Calculated properties

Compound & Space group & Case & Functional & Remark & Result & expt. \\
\hline
Sr2SnO4 & Cmce & indium on the tin site, on 1 of 4 sublattice sites & WC & - & calculated largest energy gap near the Fermi level 2.859 eV; calculated HOMO-LUMO energy gap ΔE_HL 0.000 eV & undoped Sr2SnO4 (Cmce): optical gap 4.6 eV (roughly, at an unstated temperature, by optical absorption) \\
Hf2GeSiO8 & Cmm2 & - & DFT (r2SCAN) & - & calculated largest energy gap near the Fermi level 3.474 eV; calculated HOMO-LUMO energy gap ΔE_HL 3.474 eV & - \\
Ba3SiI2 & Fddd & - & HISS & - & calculated largest energy gap near the Fermi level 0.684 eV; calculated HOMO-LUMO energy gap ΔE_HL 0.684 eV & - \\
inverse spinel NiFe2O4 & Imma & gold on the nickel site, on 1 of 4 sublattice sites & hybrid DFT (HSE06) & doubtful & calculated largest energy gap near the Fermi level 0.637 eV; calculated HOMO-LUMO energy gap ΔE_HL 0.637 eV; net spin magnetic moment per cell 37 μ_B; maximum spin magnetic moment on a single atom 4.263 μ_B & - \\